Calculated properties

BaSrZn2Sn2 (P-3m1) was studied in PET-OMat-S (machine-learned potential), where its volume equals 30 Å³ per atom.
Within PET-OMat-S (machine-learned potential), TiPt3 (Pmmn) is found to have a volume of 15 Å³ per atom. As measured, TiPt3 (P-3m1) has a volume of 14.61 Å³/atom (diffraction).